Calculated properties

Formula & Symmetry & Functional & Cell volume per atom [A^3/atom] & experiment \\
\hline
BCaRh$_{4}$ & P6/mmm, No. 191 & r²SCAN & 15 & - \\
TlCeTe2 & R-3m & r2SCAN+rVV10 & 37 & - \\
Te$_{8}$Ti$_{5}$ & C2/m, No. 12 & r2SCAN+rVV10 & 26 & - \\
lithium monouranate (Li$_{2}$UO$_{4}$) & Pnma, No. 62 & r²SCAN & 12 & volume = 11.73 Å³/atom (diffraction) \\
Ca$_{3}$N$_{3}$Ru & Cmcm, No. 63 & r²SCAN & 16 & - \\
CsHgI3 & C2/m & r2SCAN+rVV10 & 45 & - \\
AgF$_{4}$Rb$_{2}$ & I4/mmm, No. 139 & r²SCAN & 19 & - \\
AuI$_{6}$Pa & P$\bar{1}$, No. 2 & r2SCAN+rVV10 & 41 & - \\
Cl$_{5}$NbSTl$_{2}$ & I4mm, No. 107 & r2SCAN+rVV10 & 26 & - \\
Be$_{2}$H$_{8}$LiY & P$\bar{3}$m1, No. 164 & r²SCAN & 9 & - \\
BiIn$_{3}$Mg$_{4}$ & Pmma, No. 51 & r²SCAN & 24 & - \\
Cu$_{5}$PdSc$_{6}$ & Cmmm, No. 65 & r²SCAN & 17 & - \\
AgF$_{8}$HgLi$_{2}$ & P$\bar{1}$, No. 2 & r²SCAN & 13 & - \\
CaGa$_{2}$PtRh & P4/nmm, No. 129 & r²SCAN & 18 & - \\
Ag$_{2}$HoTe$_{4}$Y & Cmm2, No. 35 & r2SCAN+rVV10 & 29 & - \\
KO$_{3}$RhSr & C2/m, No. 12 & r²SCAN & 16 & - \\
Ga$_{2}$RhRu & P4/mmm, No. 123 & r²SCAN & 13 & - \\
Rb2Ni3RhF12 & R-3m & r2SCAN+U & 15 & - \\
CrIr$_{6}$Nb & P$\bar{6}$m2, No. 187 & r²SCAN & 14 & - \\
Pd$_{4}$Zn$_{3}$Zr$_{2}$ & C2/m, No. 12 & r²SCAN & 16 & - \\
K$_{2}$O$_{6}$PuTl & Fm$\bar{3}$m, No. 225 & r²SCAN & 15 & - \\
CmIrO$_{4}$ & P2$_{1}$/c, No. 14 & r²SCAN & 13 & - \\
NaVO$_5$As & P2$_1$/c, No. 14 & r2SCAN+U & 12 & - \\
GaO$_{3}$Rh & Cmc2$_{1}$, No. 36 & r2SCAN+rVV10 & 11 & - \\
Br$_{6}$ClSV$_{3}$ & Cm, No. 8 & r2SCAN+U+rVV10 & 25 & - \\
Ge$_{10}$Rh$_{4}$Y$_{5}$ & P4/mbm, No. 127 & r²SCAN & 19 & - \\
BiBr$_{6}$Ir & C2, No. 5 & r2SCAN+rVV10 & 31 & - \\
As$_{2}$Cu$_{4}$Sr & R$\bar{3}$m, No. 166 & r²SCAN & 17 & volume = 17.08 Å³/atom (diffraction) \\
MgMoNa$_{2}$O$_{4}$ & P2/m, No. 10 & r2SCAN+U & 11 & - \\
IrRh$_{4}$V$_{5}$ & P4/mmm, No. 123 & r²SCAN & 14 & - \\
CuLiS$_{3}$Th & Cmcm, No. 63 & r²SCAN & 21 & - \\
KAsS3 & P21 & r2SCAN+rVV10 & 26 & - \\